Simulation summary

GdFe$_2$ (space group Fd$\bar{3}$m), neutral Gd-site vacancy (VGd), periodic cell with 24 atoms / PBEsol / density of states within about 0.4 eV of the Fermi energy: 1.195 states/eV per atom / spin polarization ratio near the Fermi energy: -30.00 % / total spin moment per cell: 75.68 μB / maximum site-projected spin moment: 6.775 μB
HfNbCoSi$_2$ (space group C2/m), Ga substitutional on Si (GaSi) (next to 3 Co, 4 Hf, 1 Nb and 1 Si), 1 of 12 replaced / r2SCAN+SOC / density of states within about 0.4 eV of the Fermi energy: 0.561 states/eV per atom
ZrCuGa (space group Imm2), neutral Zr-site vacancy (VZr) (site 2 of 2), periodic cell with 24 atoms / r2SCAN+SOC / density of states within about 0.4 eV of the Fermi energy: 0.614 states/eV per atom
Ag3Cu2Al3 (space group R3m), (11-20) surface, 5.7 Å film / PBEsol / E$_{surf}$: 1.19 J/m2
SrZr2Pt2 (space group I4/mmm), neutral Sr vacancy, 25-atom cell / PBEsol / density of states within about 0.4 eV of the Fermi energy: 0.597 states/eV per atom
TiV2Se6 (space group C2/m), sheet, 1 layer / LDA / density of states within about 0.2 eV of the Fermi energy: 0.423 states/eV per atom / spin polarization ratio near the Fermi energy: 22.55 % / maximum site-projected spin moment: 1.201 μB
AgCuGa4 (space group P4/mmm), Mg substituting for Ag, 1 in 4 / PET-MAD-S 1.6 (machine-learned potential) / substitution energy E$_{sub}$: 0.23 eV
WRh$_2$ (space group I4$_1$/amd), (101)-oriented surface, film thickness 7.6 Å / rev-vdW-DF2 (remark: doubtful: it includes the strain energy of another functional's geometry) / E$_{surf}$: 3.38 J/m2
Ca$_2$IrPdZn (space group Imm2), (100)-oriented surface, film thickness 8.3 Å / PBEsol (remark: doubtful) / density of states within about 0.2 eV of the Fermi energy: 0.423 states/eV per atom
SrCuF$_4$ (space group I4/mcm) / vdW-DF-C09 / theoretical largest gap near E$_F$: 3.745 eV / theoretical E$_{LUMO}$ − E$_{HOMO}$: 0.000 eV
wolframite-type GaTaO$_4$, Fe substitutional on Ga (FeGa), 1 of 4 replaced / B3PW91 (remark: doubtful: the moment doesn't fit the electron count, so bands are partly filled on this k-mesh) / theoretical largest gap near E$_F$: 0.826 eV / theoretical E$_{LUMO}$ − E$_{HOMO}$: 0.000 eV / total spin moment per cell: 1.751 μB / maximum site-projected spin moment: 1.738 μB; vs experimental value: undoped GaTaO4 (P2/c): band gap 4.61 eV (powder, diffuse reflectance)
Co2Ag3Al3 (space group Cm) / PBEsol / lowest zone-center optical phonon frequency (negative if imaginary): 34.08 cm⁻¹